DFT results

AcZn2PN4 (I-42m) by HSE06 hybrid DFT -> calculated widest gap near the Fermi level 2.723 eV, calculated gap between filled and empty levels 2.723 eV
SrRuO3 (R-3c) by DFT (PBEsol) -> density of states within about 0.4 eV of the Fermi level 0.528 states/eV per atom, spin polarisation near the Fermi level -11.01 %, largest spin moment on one atom 1.103 μB; vs experiment: SrRuO3 (Pnma): ordered moment 1.4 μB (for Ru, at a low temperature, by neutron diffraction, on a powder)